DFT results

SiMnSe4 (No. 12) / optPBE-vdW / calculated energy gap: 0.00 eV
C7H4Cl2Se (No. 11) / DD-RSH-CAM / calculated energy gap: 2.61 eV
PbMo3Nb3Ge (No. 146), uniaxial [0001] strain of +2% / HSE06 / calculated energy gap: 0.00 eV
Bi3Ag2Au4 (No. 12), at the lattice parameters of Au4Ag2In3 / rVV10 / calculated energy gap: 0.00 eV
Ta4C3 (No. 166), at the lattice parameters of Hf4C3 / HSE06 / calculated energy gap: 0.00 eV
Sn3TiS6Se2 (No. 166) / PBEsol+DMFT / calculated energy gap: 0.58 eV
Al4CuPtLa2 (No. 38) / PBEsol / calculated energy gap: 0.00 eV
Sn4AgAu (No. 119) / r2SCAN / calculated energy gap: 0.00 eV
In5Sn3 (P4/mmm) / HSE06 (remark: doubtful: it relaxed to a cell whose proportions differ from the given one's by over 8%) / calculated energy gap: 0.00 eV
AlNi6Te2 (No. 107), uniaxial [001] strain of -1.5% / PBEsol+DMFT / calculated energy gap: 0.00 eV
ordered Hf0.25Zr0.25Ti0.5Te2 (No. 10), uniaxial [100] strain of -2.25% / r2SCAN+D3(BJ) / calculated energy gap: 0.00 eV
ZrRuZn5 (P4/mmm) / r2SCAN / calculated energy gap: 0.00 eV
Ag2SrTe2 (No. 164) / HSE06 / calculated energy gap: 1.72 eV
AlInZrTa (No. 99) / LDA / calculated energy gap: 0.00 eV
Ti2HfLuN4 (No. 10) / r2SCAN / calculated energy gap: 0.00 eV
CoZnKH6 (No. 149), at the lattice parameters of RbZnCoH6 / HSEsol / calculated energy gap: 3.09 eV
Ag2CaGeS4 (No. 121) / r2SCAN / calculated energy gap: 0.44 eV
LuTe (No. 187), at the lattice parameters of HfTe / HISS / calculated energy gap: 0.00 eV
C2HgN2O2 (Cmce) / CAM-B3LYP / calculated energy gap: 7.99 eV [observed: optical gap 4.4 eV (optical measurement)]
Cu3AsSe4 (No. 25) / HSE06 / calculated energy gap: 0.00 eV [observed: Cu3AsSe4 (I-42m): band gap 0.88 eV (298 K)]
kesterite-type SnZnCu2S4, (110) biaxial strain, ε = +2.4% / TPSSh / calculated energy gap: 0.98 eV
MgZrPd2 (Cmmm) / r2SCAN / calculated energy gap: 0.00 eV
NiSr3O4 (No. 167), at the lattice parameters of Ba3NiO4 / r2SCAN / calculated energy gap: 1.27 eV
GaBiSeO6 (No. 149) / HSE06 (remark: doubtful: two programs disagree under PBEsol) / calculated energy gap: 3.13 eV
Sr2ScAuO6 (Fm-3m) / DD-r2SCANH / calculated energy gap: 3.38 eV
CuAu3La4 (No. 25) / OFR2 / calculated energy gap: 0.00 eV
Zn7Ru (No. 225) / LDA / calculated energy gap: 0.00 eV
InZnCe (No. 194), (11-20) biaxial strain, ε = +0.75% / HSEsol / calculated energy gap: 0.00 eV
ordered AlP0.5Sb0.5 (No. 1) / M06-HF / calculated energy gap: 5.28 eV
Cs2AgAuS2 (P-6m2), P-6m2 order with 50% unlike pairs / HSE06 / calculated energy gap: 0.74 eV
PbCs2F6 (No. 225) / RS-DDH / calculated energy gap: 8.47 eV
Nb2Ca2O7 (No. 12) / HSE06 / calculated energy gap: 5.77 eV [observed: Nb2Ca2O7 (phase not stated): band gap 4.3 eV (powder)]